compound  space group  case  functional  remark  result  experimental value
HfZr$_2$P  P4$_2$/n  (101) surface  r2SCAN  -  workfunction 3.51 eV  -
ZnWN$_2$  P6$_3$mc  -  HSE06  -  computed energy band gap 0.63 eV  -
K$_2$SbAsF$_{10}$  P$\bar{1}$  -  r2SCAN+rVV10  -  bulk modulus B$_0$ 21 GPa  -
NiO  Fm$\bar{3}$m  -  r2SCAN+U  -  E$_{form}$ -1.23 eV atom⁻¹  formation enthalpy -239.7 kJ/mol (298 K, Kubaschewski thermochemical tables)
Ba$_2$NiPd$_2$PtTl$_2$In$_2$  Pm  (100) surface, non-spin-polarized  r2SCAN  -  surface energy per unit area 0.69 J/m²  -
Ag$_2$Ni$_2$Mo$_3$O$_{12}$  P2$_1$2$_1$2$_1$  -  r2SCAN+U  -  volume 13.6 A^3/atom  -
CaPdBi  Pnma  -  r2SCAN  -  E$_{form}$ -0.82 eV atom⁻¹  -
Gd$_6$O(CO$_3$)$_6$(OH)$_4$  P3  -  r2SCAN  -  shear modulus of elasticity 43 GPa; modulus of elasticity 114 GPa  -
Zr5CTe3  C2/m  -  r2SCAN  -  density ρ 6.88 g/cm³; decomposition energy (negative if stable) 96 meV/atom; cohesive energy E$_c$ 5.63 eV atom⁻¹; DOS at the Fermi level 0.65 per eV per atom  -
ordered Mg$_{0.5}$Zn$_{0.5}$O  P4/nmm  copper atom occupying a magnesium lattice site (CuMg)  r2SCAN, against HSE06's band edges  -  donor ionization energy 2.57 eV; depth of the deepest copper defect level 1.30 eV; acceptor level above the VBM 2.95 eV  -
Ti2BN  I41/amd  -  r2SCAN  -  shear modulus of elasticity 149 GPa; modulus of elasticity 371 GPa  -
Ni$_5$Pt$_3$  P2/m  -  r2SCAN  -  volume 12.6 A^3/atom  -
NbCoNi$_{14}$Cu$_{14}$H$_{16}$  P4  (001) surface  RPBE  -  DFT (RPBE) adsorption energy for H* -0.10 eV  -
Cs$_2$SrF$_4$  Cmce  -  r2SCAN+rVV10  -  shear modulus of elasticity 12 GPa; modulus of elasticity 33 GPa  -
Mg$_3$(PO$_4$)$_2$  P2$_1$/c  -  HSEsol  -  volume 11.0 A^3/atom  -
Au$_2$Ti$_4$N$_3$  P$\bar{3}$m1  (0001) surface  r2SCAN  on (0001), next to Au  energy barrier for dissociating gaseous H$_2$O on the surface (r²SCAN) 1.49 eV; r2SCAN activation energy for dissociation of adsorbed H$_2$O 1.76 eV; transition-state (TS) energy for H$_2$O splitting at the r2SCAN level 1.49 eV; r2SCAN dissociative adsorption energy of H$_2$O (adjacent fragments) 1.13 eV  -
Co$_5$Ni$_4$Al$_{11}$  R$\bar{3}$m  -  r2SCAN  -  highest magnetic moment on any atom 0.65 μ_B; μ_0M_s 0.00 T; absolute DOS spin polarization at E$_F$ 0.00 %; energy by which FM order is favored over the best competing order -9 meV per magnetic atom  -
K2H2C(CO3)  Cmcm  -  HSE06  -  computed energy band gap 5.15 eV  -
ZrMnGe  P4/nmm  -  r2SCAN  -  E$_{form}$ -0.67 eV atom⁻¹  -
CuAsSe$_2$  Pca2$_1$  -  r2SCAN+rVV10  -  volume 24.6 A^3/atom  -
Cu16Sb2Si7Se23  P1  (1-11) surface  r2SCAN  may be polar  surface energy per unit area 0.34 J/m²  -
ordered Hg$_{0.125}$Zn$_{0.875}$Te  F$\bar{4}$3m  -  HSE06  -  computed energy band gap 1.84 eV  -
Th$_3$As$_5$S  Pmmn  (001) surface  r2SCAN  -  adsorption energy of intact H$_2$O (r²SCAN) -0.87 eV  -
Li$_3$NbSe$_4$  Pmn2$_1$  -  r2SCAN+rVV10  -  volume 24.9 A^3/atom  -